Computed values

SiO2 in No. 46 (-3.6% biaxial strain in the (001) plane) was studied in DFT-PBE, where its computed band gap equals 5.69 eV. Experimentally, unstrained SiO2 (amorphous) has a band gap of 8.8 eV (photoconductivity threshold taken as the gap).

Within DFT-PBE, δ-H3AlO3 (+2% biaxial strain in the (001) plane, other dimensions held) is found to have a computed band gap of 5.42 eV.

B2 RbI (+2% biaxial strain in the (001) plane) was studied in PW91, where its computed band gap equals 3.39 eV. Measurements on unstrained RbI (rocksalt, Fm-3m) find a band gap of 6.1 eV.

Ni7CoSi3Ge in No. 6 (+1.2% uniaxial strain along [001]) was studied in DFT-PBEsol, where its computed band gap equals 0.00 eV.

Hf2YLaO7 in No. 74 (+1% biaxial strain in the (100) plane, other dimensions held) was studied in DFT-PBEsol, where its computed band gap equals 3.71 eV.

SnTi2O6 in No. 21 (on the lattice of SnGe2O6) was studied in optB86b-vdW, where its computed band gap equals 3.79 eV.

AlYO3 in No. 155 was studied in B3LYP, where its computed band gap equals 6.23 eV.

trigonal Se in No. 154 was studied in mBJ, where its computed band gap equals 0.83 eV. Experiment gives Se (P3221) a band gap of 1.8 eV (298 K).